Simulation summary

We ran optB86b-vdW+U on Mn2Cl2BrI (space group Cm) (spins up-up-down) and found that its total magnetic moment per atom is 0.56 μB/atom. We ran HSE06 hybrid DFT on Rb3RhH6 (space group Fm-3m, cubic) (at 3 gigapascals) and found that its onset energy of strong light absorption (abs. coeff. 10/μm) is 5.689 eV, its optical reflectance for 589 nm light is 9.171 %, its refractive index n (λ = 589 nm) is 1.869, its extinction coefficient at 589 nm is 0.000, its refractive index n (λ = 193 nm) is 2.284 and its extinction coefficient at 193 nm is 1.577. When ordered In0.4Al0.6As0.2P0.8 (space group R3m, rhombohedral) ((0001)-plane biaxial strain: +1.6%, cell clamped out of plane) is calculated with r2SCAN meta-GGA, the electron effective mass is 0.37 m_0. We ran HSE06+D3 on C10H8As3O6Ta (space group C2, monoclinic) and found that its calculated band-gap energy is 2.72 eV. When WNi2Zn3 (space group P4/mmm, tetragonal) is calculated with DFT (PBEsol), the elastic stiffness constant C33 is 214.6 GPa, the elastic stiffness constant C44 is 117.0 GPa, the isotropic Poisson ratio (VRH) is 0.326, the longitudinal sound velocity v_l (polycrystalline) is 5.075 km/s, the v_t (polycrystal) is 2.580 km/s and the Debye characteristic temperature from elastic data is 371.0 K. When ordered Mg0.5Cd0.5InCl3 (space group R3, rhombohedral) is calculated with PET-OMAD-S (machine-learned potential), the lowest ω_opt(Γ) (< 0 if imaginary) is 22.90 cm^-1. When VPd3 (space group Pm-3m, cubic) (ε_biax = -0.5% in the (001) plane) is calculated with rSCAN, the calculated band-gap energy is 0.00 eV. In the lab, BiTaO4 (Pnna) shows a volume of 13.72 Å³/atom (diffraction). We ran MACE-MPA-0+D3(BJ) (machine-learned potential) on BiTaO4 (space group Cmc2_1, orthorhombic) and found that its volume is 13.9 Å^3/atom. When CdH12TeO9 (space group R3, rhombohedral) (at 4.5 gigapascals) is calculated with DSH, the calculated band-gap energy is 7.69 eV. We ran DFT-LDA on TiNi3SiGe (space group P-6m2) and found that its volume is 11.9 Å^3/atom. When C6H16I2N2Pd (space group C2/c) (at 2 GPa) is calculated with r2SCAN+rVV10, the electron effective mass is 1.04 m_0. When InTi4NiSe8 (space group F-43m, cubic) (lattice fixed to that of InCr4NiSe8) is calculated with PET-OMat-S (machine-learned potential), the G_VRH is 25.26 GPa, the Young's modulus E in the Hill approximation is 68.80 GPa, the elastic stiffness constant C11 is 115.7 GPa, the elastic stiffness constant C12 is 66.43 GPa, the elastic stiffness constant C44 is 25.69 GPa and the isotropic Poisson ratio (VRH) is 0.362.